Computed values

When Hf2SnSSe5 (space group Cm) (+2% uniaxial strain along [010]) is calculated with rVV10 (remark: without LO-TO splitting), the highest Γ-point phonon frequency is 277 1/cm.
When Pb₃Zn₂Te₅ (space group I-4m2, no. 119) is calculated with PBEsol (remark: without LO-TO splitting), the highest Γ-point phonon frequency is 169 1/cm.
We ran r2SCAN on Mg₆IrRh₂Cu₃ (space group C2/m, no. 12) (at 6 GPa) (remark: without LO-TO splitting) and found that its highest Γ-point phonon frequency is 366 1/cm.
We ran PET-OMat-S (machine-learned potential) on NaTbO₂ (space group I4₁/amd, no. 141) (+1% biaxial strain in the (001) plane) (remark: without LO-TO splitting) and found that its highest Γ-point phonon frequency is 410 1/cm.
We ran SevenNet-0 (machine-learned potential) on LaCu₂InO₄ (space group P-3m1, no. 164) (remark: without LO-TO splitting) and found that its highest Γ-point phonon frequency is 744 1/cm.
When Sr₂HfO₃F₂ (space group P4/nmm, no. 129) is calculated with PBEsol (remark: without LO-TO splitting), the highest Γ-point phonon frequency is 741 1/cm.
When platinum monoboride (space group Cmcm, no. 63) (on the lattice of NiB) is calculated with HSE06 (remark: without LO-TO splitting), the highest Γ-point phonon frequency is 924 1/cm.
When Be₂HgZnTe₄ (space group Cm, no. 8) is calculated with HSE06 (remark: without LO-TO splitting), the highest Γ-point phonon frequency is 466 1/cm.
When CuGa₃As₂Se₂ (space group P-4m2, no. 115) is calculated with PET-OMAD-S (machine-learned potential) (remark: without LO-TO splitting), the highest Γ-point phonon frequency is 266 1/cm.
When cobalt digermanide (space group Fm-3m, no. 225) is calculated with r2SCAN (remark: without LO-TO splitting), the highest Γ-point phonon frequency is 222 1/cm.
When Ca₂RhNi₂ (space group Immm, no. 71) is calculated with PBEsol (remark: without LO-TO splitting), the highest Γ-point phonon frequency is 256 1/cm.
We ran HSE06 on MgCd2S2Te (space group P3m1) (+4.5% biaxial strain in the (0001) plane, other dimensions held) (remark: without LO-TO splitting) and found that its highest Γ-point phonon frequency is 287 1/cm.
When Na₂TeI₆ (space group P-31m, no. 162) (on the lattice of Ag2TeI6) is calculated with HSE06+D3 (remark: without LO-TO splitting), the highest Γ-point phonon frequency is 190 1/cm.
When W₂ZnSe₄ (space group Fd-3m, no. 227) is calculated with PBEsol (remark: without LO-TO splitting), the highest Γ-point phonon frequency is 271 1/cm.
We ran PBEsol on titanium monosulfide (space group P-6m2, no. 187) (+1.5% shear strain between [1-100] and [0001]) (remark: without LO-TO splitting) and found that its highest Γ-point phonon frequency is 392 1/cm.
We ran PET-OMat-S (machine-learned potential) on scheelite-type lead tungstate (space group I4₁/a, no. 88) (remark: without LO-TO splitting) and found that its highest Γ-point phonon frequency is 852 1/cm. Experimentally, PbWO4 (I41/a) has a highest zone-centre phonon of 906 cm⁻¹ (scheelite, 300 K, Raman scattering).
When baddeleyite titanium dioxide (+3% biaxial strain in the (001) plane, other dimensions held) is calculated with PET-MAD-S 1.6 (machine-learned potential) (remark: without LO-TO splitting), the highest Γ-point phonon frequency is 778 1/cm. Experiment gives unstrained TiO2 (rutile, P42/mnm) a highest zone-centre phonon of 826 cm⁻¹ (Raman-active B2g mode).
When CuSnF6 (space group P-1) is calculated with HSE06 (remark: without LO-TO splitting), the highest Γ-point phonon frequency is 636 1/cm.
When Sr₂ScPO₆ (space group Fm-3m, no. 225) is calculated with r2SCAN (remark: without LO-TO splitting), the highest Γ-point phonon frequency is 833 1/cm.
When Ca₂AuO₂Br (space group R-3m, no. 166) is calculated with PBEsol (remark: without LO-TO splitting), the highest Γ-point phonon frequency is 600 1/cm.
When BiInSb₂S₆ (space group Imm2, no. 44) is calculated with r2SCAN (remark: without LO-TO splitting), the highest Γ-point phonon frequency is 274 1/cm.
We ran PBEsol on Pd₃In (space group Pm-3m, no. 221) (-1.5% biaxial strain in the (111) plane) (remark: without LO-TO splitting) and found that its highest Γ-point phonon frequency is 217 1/cm.
We ran optPBE-vdW on Al₂Te₂BrI (space group Cm, no. 8) (remark: without LO-TO splitting) and found that its highest Γ-point phonon frequency is 416 1/cm.
We ran PBEsol on Mg3Zn2Se5 (space group I-4m2) (remark: without LO-TO splitting) and found that its highest Γ-point phonon frequency is 339 1/cm.